LiAlTe2 (P3m1): calculated and measured properties

Lattice constant a. Calculations give 4.069 Å with r2SCAN meta-GGA. In the lab it is 4.481 Å (single crystal, single-crystal X-ray diffraction).

Lattice constant c. Calculations give 7.42 Å with r2SCAN meta-GGA. In the lab it is 7.096 Å (single crystal, single-crystal X-ray diffraction).